Simulation summary

formula & space group & case & theory & remark & result & lab value \\
\hline
BaFe2As4O14 & C2/c & - & MACE-MPA-0 (machine-learned potential) & not the ground state & bulk modulus B 38 GPa & - \\
C6H11NO2 & P-1 & uniaxially strained by +1.5% along [010] & r2SCANh & doubtful: a label or description may not fit the structure that was computed & calculated energy band gap 6.26 eV & - \\
SrPbSn2O6 & I-42m & +3% biaxial strain in the (100) plane, other dimensions held & DFT (LDA) & - & electron band mass 0.47 m_e & - \\
FePt5 & Cmmm & - & DFT (PBEsol) & - & ρ_calc 19.61 g/cc; ⟨dNN⟩ 2.694 Å; lattice constant a 3.862 Å; b lattice parameter 11.62 Å; cell parameter along the c axis 3.893 Å; average distance from the Pt site to its 12 nearest neighbors 2.746 Å & - \\
BaLa2CdS5 & I4/mcm & - & DFT (PBEsol) & - & enthalpy of formation -1.84 eV per atom & - \\
Ti5WCo4 & P4/mmm & at a pressure of 10 GPa & DFT (r2SCAN) & - & relative volume change -4.627 % & - \\
Y4AgAl3 & Pmm2 & - & PET-OMat-S (machine-learned potential) & without LO-TO splitting & highest-frequency Γ mode without LO–TO splitting 301 cm-1 & - \\
MgHfPtZn & P42/mmc & - & WC & - & calculated energy band gap 0.00 eV & - \\
BaAg2SnSe4 & I-42m & - & DFT (r2SCAN) & - & volume 28.3 Å3/atom & BaAg2SnSe4 (I222): volume = 27.81 Å³/atom (298 K, diffraction) \\
Zn2InSn2 & I4/mmm & - & DFT (PBEsol) & - & D(E) averaged from about 0.2 eV below to about 0.2 eV above EF 0.380 states/eV per atom & - \\
NbSn & I4/mmm & - & PBEsol+DMFT & - & maximum dynamically screened moment of a d shell in the paramagnetic state 0.122 Bohr magnetons; maximum instantaneous local moment of a d shell 1.731 Bohr magnetons; m*/m_band 1.121 & - \\
Sr2LuNbO6 & C2/m & - & revTPSS & doubtful: it includes the strain energy of another functional's geometry & enthalpy of formation -3.09 eV per atom & - \\
Bi4Se3Te3 & R3m & on the lattice of Bi4S3Te3 & r2SCAN+D3(BJ) & - & ⟨dNN⟩ 2.987 Å; first-shell ⟨d⟩ at the Se site 3.016 Å & - \\
BaSrRu2O6 & Imm2 & +1.5% uniaxial strain along [001], other dimensions held & DFT (r2SCAN) & - & net magnetization 0.40 μB/atom & - \\
CoPd2Zn & P4mm & (001)-plane biaxial strain: +1.5%, cell clamped out of plane & MVS & - & net magnetization 0.51 μB/atom & - \\
Mg10N4SeS3 & P1 & - & hybrid DFT (HSE06) & - & calculated energy band gap 2.34 eV & - \\
VP4 & C2/c & +1.5% equibiaxial strain in (100) & SCAN & - & D(E) averaged from about 0.2 eV below to about 0.2 eV above EF 0.479 states/eV per atom & - \\
tetragonal WO3 & P4/ncc & uniaxially strained by -1.5% along [001] & DFT (PBEsol) & doubtful: the cell's symmetry or starting geometry may have kept it from a lower structure & electron band mass 0.24 m_e & unstrained WO3 (P21/c): electron mass = 0.9 m_e (298 K, approximate value) \\
ZnMn2CrO6 & R3 & - & vdW-DF-cx & doubtful: the average over energy may be far from the value at the Fermi level itself, and can even change the other way & D(E) averaged from about 0.2 eV below to about 0.2 eV above EF 0.261 states/eV per atom; DOS spin polarization near EF 94.21 % & - \\
CTe2 & Ibam & initial space group C2/c & r2SCAN+rVV10 & - & volume 33.6 Å3/atom & - \\
LiZrPdTl & P-43m & - & MACE-MPA-0 (machine-learned potential) & - & bulk modulus B 78 GPa & - \\
Mo2Al3 & I4/mmm & at 4.5 GPa & DFT (PBEsol) & - & D(E) averaged from about 0.2 eV below to about 0.2 eV above EF 0.537 states/eV per atom & - \\
Al4Si2SeS & Aem2 & - & DFT (LDA) & doubtful: it includes the strain energy of another functional's geometry & energy difference ΔE with respect to the I-4 ordered configuration 30.74 meV atom⁻¹ & - \\
NbW2Al & P4/mmm & P4/mmm ordered phase, 67% dissimilar pairs & TM & doubtful: it includes the strain energy of another functional's geometry & energy difference ΔE with respect to the I4/mmm ordered configuration -66.74 meV atom⁻¹ & - \\
Al3Te2Se2 & C2/m & - & PET-OMat-S (machine-learned potential) & - & bulk modulus B 43 GPa & - \\
Cs2BaCd2S4 & C2/m & - & DFT (PBEsol) & - & volume 31.1 Å3/atom & - \\
Ga4SiC4 & P63mc & - & hybrid DFT (HSE06) & - & calculated Eg (direct) 2.869 eV & - \\
Cs4RbKBi2 & P-6 & - & N12 & doubtful: it includes the strain energy of another functional's geometry & energy difference ΔE with respect to the P-6m2 ordered configuration -0.783 meV atom⁻¹ & - \\
Cu4Zn2SiGeS4Te4 & Amm2 & - & DFT (r2SCAN) & - & volume 22.3 Å3/atom & - \\
PtNb2S6 & C2/m & - & r2SCAN+D3(BJ) & - & average distance from the S site to its 3 nearest neighbors 2.449 Å & - \\
ScB2N3 & Amm2 & - & HLE16 & - & calculated energy band gap 0.90 eV & - \\
C6Br3I3 & C2/c & - & rev-vdW-DF2 & - & enthalpy of formation 0.16 eV per atom & - \\